Q: What does rev-vdW-DF2 give for Pb2BaC2O6F2 (R-3m) (biaxially strained by -1.5% in the (10-10) plane)?
A: The lattice constant a is 5.228 Å, the lattice constant c is 22.88 Å, the density is 6.619 g/cm³, the mean distance to the nearest neighbour is 1.709 Å, the shortest distance from C to its first shell of neighbours is 1.297 Å and the longest distance from C to its first shell of neighbours is 1.301 Å.
Measurements on unstrained Pb2BaC2O6F2 (R-3m) find a = 5.186, c = 23.488 Å (293 K, diffraction).